- zinc selenide (ZnSe), cell parameters taken from ZnS: r2SCAN computed band-gap energy 2.56 eV; vs experimental value: unstrained ZnSe (F-43m): band gap 2.8 eV (bulk)
- copper cobalt tin selenide (Cu2CoSnSe4) (space group Fmm2), ε_[001] = +3%, uniaxial: PBEsol computed band-gap energy 0.00 eV
- PbCdSe2 (space group P3m1): HSE06 computed band-gap energy 1.48 eV
- YSc3InN5 (space group I4mm): B3LYP computed band-gap energy 1.66 eV
- SbFeO2F2 (space group C2/c), +2% biaxial strain in the (100) plane: LAK computed band-gap energy 1.17 eV
- 2H-LiNbS2 (space group P63/mmc): HSE06@PBE computed band-gap energy 1.08 eV
- SnPbCa2O6 (space group C2/m): HSE06@PBE computed band-gap energy 2.02 eV
- GeSb2S2Te2 (space group Cm): HSE06 computed band-gap energy 0.16 eV
- cubic barium titanate, ε_[111] = -3.6%, uniaxial: GW (G0W0@PBE) computed band-gap energy 2.92 eV; vs experimental value: unstrained BaTiO3 (Pm-3m): band gap 3.41 eV (thermal gap from high-temperature equilibrium conductivity (above 600 C), conductivity minimum vs PO2)
- Se5S (space group P1), ε_[001] = +2%, uniaxial: HSE06@PBE computed band-gap energy 1.72 eV
- InAgI2 (space group I4/mcm), under biaxial strain of +2% in the (110) plane, other dimensions fixed: PBEsol computed band-gap energy 0.60 eV
- Al5ZnCu3Mn3 (space group P4mm), ε_[100] = -0.8%, uniaxial: PBEsol computed band-gap energy 0.00 eV
- TaPb2ScO6 (space group Amm2): PBE computed band-gap energy 2.87 eV
- CuAg2Ir3 (space group P3m1): r2SCAN computed band-gap energy 0.00 eV
- PbHgSe2, sheet, +0.75% biaxial strain in its plane: LDA computed band-gap energy 0.34 eV
- RuLaSrBaO6 (space group R3), under biaxial strain of -1.5% in the (0001) plane: PBE computed band-gap energy 0.40 eV
- Na4Cl3Br (space group Pmmm): HSE06@PBE computed band-gap energy 4.81 eV
- TaIrTe4 (space group Pmn21): r2SCAN+D3(BJ) computed band-gap energy 0.00 eV
- SnGe7 (space group P3m1): PW91 computed band-gap energy 0.00 eV; vs experimental value: SnGe7 (alloy, Fd-3m): band gap 0.46 eV (film, 295 K, photoluminescence peak)
- cobalt triantimonide skutterudite: TPSS computed band-gap energy 0.23 eV; vs experimental value: band gap 0.2 eV (skutterudite, approximate value)
- VTa2Si6 (space group C222): SCAN computed band-gap energy 0.00 eV
- K4P3Br3 (space group Cm): HSE06@PBE computed band-gap energy 2.64 eV
- ScInO3 (space group R-3): HSEsol computed band-gap energy 4.77 eV
- HfWO5 (space group I4mm): PBE0@PBE computed band-gap energy 3.95 eV